Simulation summary

At the r2SCAN level, RbCO (I4/mmm) shows a mean atomic volume of 18.5 Å3/atom. According to r²SCAN+rVV10, Ba$_2$S$_3$ (I4$_1$md) has a CB to CB+1 separation ΔE at the CBM k-point of 2.02 eV, a minimum VB1–VB2 splitting over states near the VBM of 0.29 eV, a smallest principal effective mass of holes of 0.92 m_0, a highest hole effective mass in any crystal direction of 39.28 m_0, a depth of the highest opposite-spin valence state below the valence band maximum of 0.00 eV and a VB1–VB2 splitting at the VBM of 0.41 eV. At the HSE06 level, Mn2ZrS6 (P-3m1) shows a theoretical E$_g$^dir of 0.60 eV. According to r2SCAN, the (130) surface of Cu$_3$MgLa$_3$ (Cmcm) (remark: on (130), C next to La, H to Cu and La) has a r²SCAN barrier height ΔE‡ for dissociating adsorbed CH$_4$ of 0.87 eV, an E$_a$(CH$_4$(g) dissociative adsorption, r2SCAN) of 0.674 eV, a r2SCAN final-state (FS) energy of CH$_4$ split into neighbouring adsorbates of -0.67 eV and a r²SCAN transition state energy for dissociative chemisorption of CH$_4$ of 0.67 eV. At the r2SCAN level, the (210) surface of ordered Mg$_{0.75}$Cd$_{0.25}$Se (P$\bar{4}$3m) shows a specific surface energy of 0.74 J/m^2. At the r2SCAN level, CaRu2O6 (P-31m) shows a Wulff shape elongation of 1, a Wulff shape flatness of 1.36, a Wulff-averaged surface energy of 0.94 J/m^2, a 5 nm particle formation energy of -1.558 eV per atom and a sphericity (Wulff construction) of 0.91. According to r2SCAN, Ga$_2$Zr$_2$Sc (P4/mbm) has an enthalpy of formation of -0.62 eV per atom. According to r²SCAN+rVV10, ordered Sr$_{0.2}$Ca$_{0.8}$O (C2/m) has an enthalpy of formation of -3.21 eV per atom. At the r2SCAN level, TaTiC (C2/m) shows a magnetization M of 0.00 μ_B/atom. According to r2SCAN, CaGaF5 (C2/c) has a theoretical band gap E$_g$ of 6.90 eV. According to r2SCAN, L12 TiZn3 (Pm-3m) (no spin) has a mean atomic volume of 14.6 Å3/atom. Experimentally, TiZn3 (Pm-3m) has a volume of 15.20 Å³/atom (diffraction). According to r2SCAN, the (21$\bar{3}$0) surface of Al$_3$AuNb$_2$ (P6$_3$/mmc) has a specific surface energy of 2.01 J/m^2. At the r²SCAN+rVV10 level, In$_{31}$CuP$_{32}$ (P$\bar{4}$3m) shows an incompressibility of 71 GPa. At the r2SCAN level, Co$_5$Mn$_6$Ge (Imm2) shows a magnetization M of 1.58 μ_B/atom. According to r²SCAN+rVV10, Hf$_2$SiSe$_2$ (R$\bar{3}$m) has an enthalpy of formation of -1.14 eV per atom. At the r²SCAN+rVV10 level, Ca$_5$Si$_2$N$_6$ (C2/c) shows a mean atomic volume of 14.1 Å3/atom. Experiment gives Ca5Si2N6 (C2/m) a volume of 14.34 Å³/atom (293 K, diffraction). According to HSE06, NdCuS2 (P21/c) (remark: 4f levels left out) has a theoretical E$_g$^dir of 2.06 eV and a theoretical E$_{gap}$ with SO coupling of 2.06 eV. At the r²SCAN+U level, Cr$_8$NiCu$_7$O$_{32}$ (P$\bar{1}$) (remark: the magnetic order is undecided) shows a max. atomic moment of 1.69 Bohr magnetons, a spontaneous magnetization of 0.06 T and an energy gain of the FM state over the most stable alternative spin configuration of -1 meV per magnetic atom. At the r²SCAN+U level, CoZn$_2$TeO$_6$ (C2/c) shows a theoretical E$_g$^dir of 1.52 eV and a theoretical E$_{gap}$ with SO coupling of 1.52 eV. According to HSE06, AgP2SmZn (P2/m) (remark: 4f levels left out) has a theoretical band gap E$_g$ of 0.45 eV. According to r2SCAN, the (01-15) surface of Ba3Ta2O8 (R-3m) has a valence band maximum below the vacuum level of 6.18 eV. According to r2SCAN, Rh$_4$ZrY$_3$ (P4/mmm) has a magnetization M of 0.00 μ_B/atom. At the r²SCAN+D4 level, Pr3P2 (R-3m) shows a theoretical density of 5.38 g cm⁻³, a signed distance to the hull of all other phases (positive above) of 37 meV atom⁻¹ and an electronic DOS g(E$_F$) of 0.33 per eV per atom. According to r2SCAN, the (110) surface of η-Cu$_3$Ti$_3$O (slab: large) has an E$_{ad}$ of O using r²SCAN of -2.883 eV. According to r²SCAN+rVV10, LiBaMg11 (C2/m) has a mean atomic volume of 25.0 Å3/atom. According to r2SCAN, the (331) surface of pyrochlore Ru$_2$In$_2$O$_7$ (remark: may be polar) has a specific surface energy of 1.47 J/m^2. At the r²SCAN+rVV10 level, Cd$_4$CaO$_5$ (P$\bar{6}$m2) shows an enthalpy of formation of -1.63 eV per atom. According to PBEsol, RuZr$_5$Sb$_3$ (P6$_3$/mcm) has an enthalpy of formation of -0.70 eV per atom. According to LDA, AlSbO$_3$ (R3m) has a magnetization M of 0.00 μ_B/atom. According to r2SCAN, interstitial He in La2NiGa (P21/m) has a binding energy of a single interstitial He atom of -1.11 eV, a volume change on inserting one He atom of 8.7 Å³ and a change in total magnetization of the cell upon insertion of one He atom of 0.00 Bohr magnetons. According to r2SCAN, the (0 1 2) face of K2O4SiZn (Pca21) has a specific surface energy of 0.66 J/m^2. According to r2SCAN, MgCu$_2$GeTe$_4$ (I$\bar{4}$2m) has a magnetization M of 0.00 μ_B/atom.